Calculated properties

[r²SCAN] FeBaS2O8 (P-3m1): largest spin moment on one atom = 3.595 μB
[LDA] Sn4PtS10 (P-3m1): mean electron effective mass = 0.45 m_e
[PBEsol] β-lithium orthotantalate, uniaxial [100] strain of -1%: volume = 9 Å³/atom; vs lab value: unstrained Li3TaO4 (C2/c): volume = 9.39 Å³/atom (diffraction)
[HSE06+D3(BJ)] Cd3Sn2CaO6 (P4mm): calculated band gap = 0.0 eV
[PET-OMat-S (machine-learned potential)] Ni2TiSi3 (I4/mmm): elastic constant C44 = 82.04 GPa, Poisson's ratio (Hill average) = 0.285, longitudinal speed of sound in a polycrystal = 7.052 km/s, transverse speed of sound in a polycrystal = 3.869 km/s, elastic Debye temperature = 538.7 K
[PBEsol] Ru3Ga2B2 (Cmmm), on the lattice of Ru3Al2B2: density of states within about 0.2 eV of the Fermi level = 0.452 states/eV per atom, shear modulus (Hill average) = 73.35 GPa, Young's modulus (Hill average) = 201.4 GPa, Poisson's ratio (Hill average) = 0.373, longitudinal speed of sound in a polycrystal = 6.030 km/s, transverse speed of sound in a polycrystal = 2.712 km/s
[HSE12] AlAuSe2 (I-42d): calculated smallest direct gap = 1.418 eV, hole mass (harmonic mean over directions) = 0.350 m_e
[TASK] C12H12S4 (P2_1/c), P = 8 GPa: hole mass (harmonic mean over directions) = 0.529 m_e
[PBEsol] ZrAuGa (P63/mmc) (remark: without LO-TO splitting): highest zone-center phonon frequency = 224 cm-1
[TPSS] TaAg2Al5 (I4/mmm) (remark: doubtful: it includes the strain energy of another functional's geometry): formation energy = -0.1 eV/atom
[r2SCAN+rVV10] WSn3S2Se6 (P3m1): formation energy = -0.2 eV/atom
[PBEsol] Nb4ScZrHf2 (Cmm2), ordered Cmm2 structure with 67% unlike-atom pairs: formation energy = 0.1 eV/atom
[r²SCAN] PtCr (P4/mmm), uniaxial [001] strain of -1%: density of states within about 0.4 eV of the Fermi level = 1.149 states/eV per atom, largest spin moment on one atom = 3.103 μB, energy relative to the unstrained cell = 1.024 meV/atom, uniaxial stress, positive in tension = -2.159 GPa; vs lab value: unstrained PtCr (CuAu (L1_0) type, P4/mmm): ordered moment = 2.24 μB (for Cr, 298 K, neutron diffraction)
[SCAN] brookite (titanium dioxide), under +6.75% shear between [010] and [001]: mean electron effective mass = 1.95 m_e; vs lab value: unstrained TiO2 (anatase, I41/amd): electron mass = 1 m_e (smallest effective mass, slightly oxygen-deficient)
[PBEsol+DMFT] Mn6FeInO2 (Fm-3m), -1.2% biaxial strain in the (001) plane: largest lasting moment of a d shell in the paramagnet = 3.667 μB, largest instantaneous moment of a d shell = 3.802 μB
[rev-vdW-DF2] SnPtS4 (C2/m): formation energy = -0.5 eV/atom
[HSE06] CdPb4S3Se2 (R3m), (11-20)-plane biaxial strain: +0.75%: calculated band gap = 1.0 eV
[LDA] Os2YGe2 (I4/mmm): formation energy = -0.4 eV/atom
[HSE06] Ni2CoTi2Si4 (P-3m1): calculated band gap = 0.0 eV
[GFN1-xTB (tight binding)] W7Nb (P4/mmm), uniaxial [110] strain of +1.2%: volume = 17 Å³/atom
[HSE06] Ag2SiTe3 (Cm): calculated band gap = 0.0 eV
[PBEsol] MnCdTe2 (Cm), (001)-plane biaxial strain: -1%: volume = 31 Å³/atom
[PET-OMat-S (machine-learned potential)] Al4CoGd2Si2 (I4/mmm): volume = 18 Å³/atom
[r²SCAN] L12-ordered PtFe3, (111)-plane biaxial strain: -0.5% (remark: doubtful: the average over energy may be far from the value at the Fermi level itself, and can even change the other way): density of states within about 0.2 eV of the Fermi level = 0.930 states/eV per atom
[HSE06] WCuPb2O6 (C2/m): largest spin moment on one atom = 0.765 μB
[HSE06+D3] C22H18N4O6S2 (P2_1/c), uniaxial [100] strain of +1%: lattice constant a = 14.18 Å, lattice constant b = 5.127 Å, lattice constant c = 17.13 Å, density = 1.598 g/cm³, mean distance to the nearest neighbour = 1.198 Å, shortest distance from O to its first shell of neighbours = 1.221 Å; vs lab value: C22H18N4O6S2 (P21/c): a = 14.149 Å (single crystal, 123 K, single-crystal X-ray diffraction, on the paper's own axes)
[HSE06] Ni2CaGeSi (P4/nmm): density of states within about 0.2 eV of the Fermi level = 0.357 states/eV per atom
[PBEsol] Ca2Al3GaB4O14 (R3): formation energy = -2.8 eV/atom
[r²SCAN] RuZrSr2O6 (I4/m): lattice constant a = 5.659 Å, lattice constant c = 8.116 Å, density = 5.923 g/cm³, mean distance to the nearest neighbour = 2.121 Å
[SCAN] AgRuF6 (R-3), uniaxial [0001] strain of -1.2% (remark: doubtful: the run may have ended in a false, metastable or unconverged electronic or spin state): net magnetic moment = 0.1 μB/atom
[HSE06] ordered Mg0.5Cd0.5S (P-4m2): lattice constant a = 4.091 Å, lattice constant c = 11.49 Å, density = 3.469 g/cm³, mean distance to the nearest neighbour = 2.488 Å
[PBEsol] L21 AlCo2Ta, (110)-plane biaxial strain: +2%: calculated band gap = 0.0 eV